Simulation summary

Compound	Symmetry	Case	Theory	Remark	Result	expt.
monoclinic silver(I) carbonate	-	-0.8% [010] uniaxial strain	HSE06@PBE	-	calculated bandgap energy 1.80 eV	unstrained Ag2CO3 (monoclinic, P21/m): band gap 2.5 eV
cubic Si₄Ge₃C	P-43m, No. 215	-	RPBE	-	volume per atom 18.7 A^3/atom	-
monoclinic CuBr₂ (cupric bromide)	C2/m, No. 12	(001) biaxial strain, ε = -1.6%	PBE+D3(BJ)	-	volume per atom 24.0 A^3/atom	unstrained CuBr2 (C2/m): volume 25.58 Å³/atom (293 K, diffraction)
Ca3Ga	Fm-3m	-	r2SCAN+D4	-	volume per atom 30.0 A^3/atom	-
trigonal Pt₃S₂Se₄	P3m1, No. 156	(0001) biaxial strain, ε = +1%	r2SCAN+D3(BJ)-ATM	doubtful: it relaxed to a cell whose proportions differ from the given one's by over 8%	calculated bandgap energy 0.07 eV	-
monoclinic ordered In₀.₈Al₀.₂P	Cm, No. 8	-	PBEsol	-	heat of formation -0.27 eV/atom	-
tetragonal P₂Pd	I4/mmm, No. 139	-	PBE+D3(BJ)	-	heat of formation 0.14 eV/atom	-
ZrBr2	-	sheet	HSE06	-	calculated bandgap energy 1.15 eV	-
cubic double perovskite MgSr2TeO6	Fm-3m	-	RPBE	doubtful	reciprocal of the direction-averaged inverse hole effective mass 1.133 m0	-
MgCdZn2Se4	P3m1	-	PBEsol	-	volume per atom 24.7 A^3/atom	-
Pt7NiGeSi7	Pm	-2.4% uniaxial strain along [010]	PBE	-	mean density of states in a window of roughly ±0.4 eV centred on EF 0.286 states/eV per atom; energy difference ΔE with respect to the unstrained lattice 3.808 meV atom⁻¹; uniaxial stress (tension positive) -3.124 GPa	-
Co3PtSi4	R3	+3.38% shear strain between [11-20] and [0001]	r²SCAN	-	mean density of states in a window of roughly ±0.2 eV centred on EF 0.416 states/eV per atom	-
tau-AlMn	-	-	WC	-	net spin moment 1.16 Bohr magnetons per atom	-
GeSiO3	Pm-3m	-	revPBE	-	volume per atom 9.6 A^3/atom	-
rhombohedral ordered Mg₀.₂₅Zn₀.₇₅Se	R3m, No. 160	-	PBEsol	-	average electron effective mass 0.11 m0	-
tetragonal Ba₃ZrTi₂Se₉	P4mm, No. 99	(100) biaxial strain, ε = +2.4%	r²SCAN	-	calculated bandgap energy 0.00 eV	-
rhombohedral LiBiO₃ (lithium bismuthate)	R-3, No. 148	-	SevenNet-0+D3(BJ) (machine-learned potential)	-	second-order elastic constant C44 13.99 GPa; νH 0.347	-
tetragonal BaCuTeF	P4/nmm, No. 129	-	SevenNet-l3i5 (machine-learned potential)	-	volume per atom 23.5 A^3/atom	-
wurtzite Si₀.₅Ge₀.₅	-	-	r²SCAN	-	energy per atom referenced to the P3m1 structure 14.10 meV atom⁻¹	-
orthorhombic TiNbRu₄RhAl₃	Amm2, No. 38	-	PET-OMat-S (machine-learned potential)	-	G_Hill 101.3 GPa; E_Hill 260.6 GPa; νH 0.286; polycrystalline P-wave velocity 6.338 km s⁻¹; isotropic aggregate VS 3.471 km s⁻¹; elastic-constant Debye temperature TD 473.7 K	-
monoclinic InGaAlAs₃	Cm, No. 8	-	LDA	doubtful: it includes the strain energy of another functional's geometry	heat of formation -0.29 eV/atom	-
YAl2	Fd-3m	-	PBEsol	-	a-axis lattice constant 7.808 Å; density ρ 3.987 g/cc; average nearest-neighbor distance ⟨dNN⟩ 2.919 Å; shortest Al nearest-neighbour distance 2.760 Å; maximum distance from Al to its first-shell neighbors 2.760 Å	a = 7.86 Å (MgCu2 type (C15)), density 3.933 g/cm³ (X-ray density)
hexagonal CoNi	P6₃/mmc, No. 194	lattice fixed to that of CoCu	rSCAN	-	mean density of states in a window of roughly ±0.2 eV centred on EF 1.054 states/eV per atom; mean Fermi velocity ⟨vF⟩ 3.381 10⁵ m/s; spin polarization ratio near the Fermi energy -73.74 %; maximum site-projected spin moment 1.919 μ_B	unstrained CoNi (alloy, Fm-3m): ordered moment 1.8 μB (for Co, neutron diffuse scattering)
trigonal Mg₃SSeTe	P3m1, No. 156	under 1 GPa pressure	PBE	-	calculated lowest direct bandgap 1.460 eV	-
AgInTe2	R3m	+0.8% biaxial strain in the (11-20) plane	PET-MAD-S 1.6 (machine-learned potential)	-	volume per atom 34.4 A^3/atom	unstrained AgInTe2 (I-42d): volume 33.02 Å³/atom (diffraction)
tetragonal Ga₃P₂Sb	I-4m2, No. 119	-	GW (G₀W₀@PBEsol)	-	calculated lowest direct bandgap 1.140 eV	Ga3P2Sb (alloy, F-43m): band gap 1.7 eV (film, spectroscopic ellipsometry)
monoclinic ordered Zr₀.₅Ti₀.₅Se₂	P2/m, No. 10	(100) biaxial strain, ε = +1.2%	PBEsol	-	mean density of states in a window of roughly ±0.2 eV centred on EF 0.159 states/eV per atom	-
hcp Pd	P63/mmc	-	PBEsol	-	volume per atom 14.6 A^3/atom	Pd (Fm-3m): volume 14.71 Å³/atom (diffraction)
tetragonal Li₆SnWS₈	P-42m, No. 111	-	r²SCAN	doubtful: the gap is so narrow that the bands may be inverted	average electron effective mass 1.86 m0	-
TiSn2S6	-	sheet	LDA	-	ionization potential (IP) 6.51 eV	-
trigonal K₃B₂Nb₃O₁₂	P31m, No. 157	+2.4% (0001) biaxial strain, out-of-plane dimension fixed	SevenNet-l3i5 (machine-learned potential)	-	energy difference ΔE with respect to the unstrained lattice 17.39 meV atom⁻¹; direction-averaged in-plane stress σip (positive for tension) 7.982 GPa	-
InGa2PAs2	Imm2	-	r²SCAN	-	calculated bandgap energy 0.94 eV	-